First-principles data

SrCaAgBi [No. 216] | r2SCAN (remark: without LO-TO splitting) | ω_max(Γ): 143 cm-1
Cd3HgSe2STe [No. 8] | PBEsol | calculated VBM–CBM gap: 0.0 eV
BaCu2Te2 [No. 164] | r2SCAN | lowest optical phonon frequency at Γ (imaginary shown as negative): 38.66 cm-1
ordered WSe1.5Te0.5 [No. 156], ε_biax = -3% in the (0001) plane | evGW0@r²SCAN | calculated VBM–CBM gap: 1.4 eV
Sr4MgSe5 [No. 166], lattice parameters set to Ca4MgSe5 values | HSE06 | calculated lowest direct bandgap: 3.429 eV
M'-yttrium tantalate | r2SCAN (remark: without LO-TO splitting) | ω_max(Γ): 815 cm-1 [measured: highest zone-centre phonon 818 cm⁻¹ (M' (modified monoclinic), powder, Raman-active modes only, Raman spectroscopy)]
ordered Cd0.5Hg0.5S [No. 160] | HSE06 | lattice parameter along the a axis: 4.177 Å | lattice parameter c: 40.87 Å | mass density: 6.085 g/cm³ | avg. NN distance rNN: 2.555 Å
Hf2CN [P63/mmc] | PBEsol | basal-plane ρe-ph at 300 K: 34.80 μΩ cm | phonon-limited electrical resistivity ρc at 300 K: 36.06 μΩ cm | λep: 0.699 | electron mean free path λ (300 K): 3.666 nm
LiInF4 [No. 65] | PET-MAD-S 1.6 (machine-learned potential) | volume: 12 A^3/atom [measured: LiInF4 (Pbcn): volume 11.54 Å³/atom (diffraction)]
ordered GaP0.8As0.2 [No. 119] | mTASK | calculated VBM–CBM gap: 2.4 eV [measured: GaP0.8As0.2 (alloy, F-43m): band gap 2.06 eV (polycrystal, indirect, photovoltaic and luminescence)]
Hf3GeO8 [I-42m] | DD-RSH-CAM | calculated VBM–CBM gap: 7.5 eV
vanadium monoselenide (VSe) [No. 194], ε_biax = -1.6% in the (0001) plane | r2SCAN (remark: not the ground state) | lattice strain perpendicular to the (0001) planes: 1.314 %